First-principles data

[PBE+D3] bismuth sulfide (R-3m), atomically thin sheet, 1 monolayer: theoretical smallest direct gap = 1.475 eV; vs lab value: Bi2S3 (Pnma): smallest direct gap 1.7 eV (electrodeposited film)
[DFT (PBEsol)] Mg3Se2S (Cmc21): atomic volume = 24.9 Å³/atom
[DFT (r2SCAN)] barium manganite (Pm-3m), neutral vacant Ba site (Va_Ba), 40-atom host supercell: net μ_spin per cell = 2 μ_B, max. atomic spin moment m_s = 2.332 μ_B
[LDA (VWN)] β-magnesium chloride, atomically thin sheet, 1 monolayer: theoretical smallest direct gap = 5.723 eV; vs lab value: bulk MgCl2 (R-3m): band gap 9.2 eV
[DFT (LDA)] lautite (CuAsS), (0 1 0)-oriented surface, d_slab = 3.8 Å: vacuum work function = 5.27 eV
[DFT (PBE)] 2H-WSSe, atomically thin sheet, N = 3 layers: theoretical smallest direct gap = 0.443 eV; vs lab value: WSSe (alloy, P63/mmc): optical gap 1.77 eV (1 layer, micro-photoluminescence peak)
[SCAN] hexagonal-diamond germanium (P63/mmc), (11-20)-oriented surface, d_slab = 8.1 Å, hydrogen termination: theoretical smallest direct gap = 1.706 eV
[SevenNet-0+D3(BJ) (machine-learned potential)] HfSnZr2O8, atomically thin sheet: ΔE_f = -2.72 eV/atom
[PET-OMAD-S (machine-learned potential)] CaBi2 (Cmcm), (001) surface, 9.0 Å film: surface energy per unit area = 0.54 J m⁻²
[PBE+D3(BJ)] Nb2W2SSe7 (Pm), Br substituting for Se (site 7 of 7), 1 in 14: DOS within ~0.4 eV of E_F = 0.291 states/eV per atom
[PBE+D4] In2PAs (R3m), (11-20)-oriented surface, d_slab = 4.3 Å: theoretical electronic band gap = 1.74 eV
[revPBE] silica (P1), Ga-for-Si substitution (Ga_Si) (site 2 of 4), 1 out of 8 (remark: doubtful: it includes the strain energy of another functional's geometry): substitution energy = 5.62 eV